DFT results

monoclinic LaHTeS [Pm, monoclinic]
functional: WC
volume: 25.1 Å³ per atom

tetragonal Li2AlBSe4 [I-4, tetragonal]
functional: AM05
hole mass (harmonic mean over directions): 0.466 m_e

monoclinic Tl2In3Cl2Br3 [Cm, monoclinic]
functional: r2SCAN
mean electronic relative permittivity: 5.044
long-wavelength refractive index (mean over directions): 2.246

cubic barium silicide [P4_332, cubic]
functional: PET-OMAD-S (machine-learned potential)
volume: 24.8 Å³ per atom
observed: BaSi2 (P-3m1): volume 25.20 Å³/atom (diffraction)

orthorhombic Rb2AuBr [Cmcm, orthorhombic]
functional: HSE06
calculated smallest direct gap: 0.812 eV

orthorhombic Be2SeS [Cmmm, orthorhombic]
functional: r2SCAN
volume: 16.5 Å³ per atom

orthorhombic Pt2PdGa [Fmmm, orthorhombic]
functional: PBEsol
density of states within about 0.2 eV of the Fermi level: 0.572 states/eV per atom
shear modulus (Hill average): 62.28 GPa
Young's modulus (Hill average): 170.9 GPa
Poisson's ratio (Hill average): 0.372
longitudinal speed of sound in a polycrystal: 4.364 km/s
transverse speed of sound in a polycrystal: 1.968 km/s

tetragonal Ba2FeAuN [P4/mmm, tetragonal]
functional: PBEsol
magnetic moment: 0.07 μB per atom

Sn2PbSi [I-42d]
functional: SG4
volume: 31.7 Å³ per atom

tetragonal ZrTiPt [P4/nmm, tetragonal]
functional: EAM (force field)
remark: without LO-TO splitting
highest zone-center phonon: 238 cm⁻¹

rhombohedral InAlPSb [R3m, rhombohedral]
functional: PET-MAD-S 1.6 (machine-learned potential)
mean lattice thermal conductivity at 300 K: 13.43 W/(m K)
lattice thermal conductivity across the c axis at 300 K: 14.59 W/(m K)
lattice thermal conductivity along the c axis at 300 K: 11.10 W/(m K)
mean lattice thermal conductivity at 300 K with a single isotope of each element: 13.48 W/(m K)

tetragonal Ti4IrZn3 [P4/mmm, tetragonal]
functional: PBEsol
density of states within about 0.2 eV of the Fermi level: 0.806 states/eV per atom
shear modulus (Hill average): 47.62 GPa
Young's modulus (Hill average): 129.3 GPa
elastic constant C11: 260.2 GPa
elastic constant C12: 60.49 GPa
elastic constant C13: 137.8 GPa

tetragonal BeAg2TiSe4 [I-42m, tetragonal]
functional: PBEsol
formation energy: -0.51 eV per atom

tetragonal Hf2MoCu [P4/mmm, tetragonal]
functional: PBEsol
elastic constant C13: 104.4 GPa
elastic constant C33: 197.7 GPa
elastic constant C44: 61.13 GPa
Drude plasma energy (mean over directions): 5.078 eV
Drude plasma energy (in the basal plane): 5.158 eV
Drude plasma energy (along c): 4.913 eV

trigonal NiAu2AgIn [P3m1, trigonal]
functional: r2SCAN
density: 12.25 g/cm³
mean distance to the nearest neighbour: 2.658 Å
lattice constant a: 4.366 Å
lattice constant c: 5.545 Å
mean distance from the Ni site to its 11 nearest neighbours: 2.781 Å

monoclinic Cu2HgGeS2Te2 [C2, monoclinic]
functional: HISS
calculated band gap: 1.18 eV

tetragonal Nb4GaSi [I422, tetragonal], using the Zr4GaSi cell parameters
functional: MS2
calculated band gap: 0.00 eV

triclinic Ca2Mg4SSe5 [P-1, triclinic]
functional: PBEsol
formation energy: -1.53 eV per atom

rhombohedral calcium nitride fluoride [R-3m, rhombohedral]
functional: BLYP
formation energy: -2.41 eV per atom

tetragonal copper monoxide [P4_2/mmc, tetragonal], (100) biaxial strain, ε = +3%
functional: r2SCAN+rVV10
volume: 11.0 Å³ per atom
observed: unstrained CuO (C2/c): volume 10.13 Å³/atom (diffraction)

rhombohedral Ca2SeTe [R-3m, rhombohedral]
functional: r2SCAN
calculated smallest direct gap: 2.854 eV

Cs3RbSe2 [P-4m2]
functional: PET-MAD-S 1.6 (machine-learned potential)
shear modulus (Hill average): 5.25 GPa
Young's modulus (Hill average): 13.89 GPa
elastic constant C11: 20.26 GPa
elastic constant C12: 11.31 GPa
elastic constant C13: 7.88 GPa
elastic constant C33: 23.31 GPa

monoclinic Sr2H4Se3S [Cm, monoclinic]
functional: PET-MAD-S 1.6+D3(BJ) (machine-learned potential)
bulk modulus: 16 GPa

rhombohedral Al5B2P2Sb5 [R3m, rhombohedral]
functional: PET-MAD-S 1.6 (machine-learned potential)
formation energy: 0.02 eV per atom

tetragonal Hf5Co [P4/mmm, tetragonal]
functional: r2SCAN
formation energy: -0.04 eV per atom

tetragonal copper tetraiodomercurate [P-42m, tetragonal]
functional: PBEsol
density: 6.167 g/cm³
mean distance to the nearest neighbour: 2.615 Å
lattice constant a: 5.999 Å
lattice constant c: 6.250 Å
mean distance from the Cu site to its 4 nearest neighbours: 2.581 Å
observed: a = 6.08, c = 6.135 Å (diffraction); Cu2HgI4 (cubic (dark brown), F-43m): density 6.102 g/cm³

trigonal Ti2Sn3S4Se6 [P3m1, trigonal]
functional: rVV10
volume: 24.1 Å³ per atom

gurimite (barium orthovanadate), -1.5% [1-100] uniaxial strain
functional: r2SCAN
lowest optical phonon at the zone centre (negative if imaginary): 41.42 cm⁻¹
mean electronic relative permittivity: 3.692
long-wavelength refractive index (mean over directions): 1.921

tetragonal WRu3 [P4/mmm, tetragonal]
functional: rev-vdW-DF2
bulk modulus: 319 GPa

trigonal strontium aluminosilicate [P-3, trigonal]
functional: MACE-MPA-0 (machine-learned potential)
formation energy: -3.19 eV per atom

orthorhombic Pb5S2Se3 [Immm, orthorhombic]
functional: LDA
remark: doubtful: the gap is so narrow that the bands may be inverted
hole mass (harmonic mean over directions): 0.105 m_e

tetragonal HfZrTi2P2 [I4mm, tetragonal]
functional: PBEsol+U+SOC
density of states within about 0.2 eV of the Fermi level: 0.506 states/eV per atom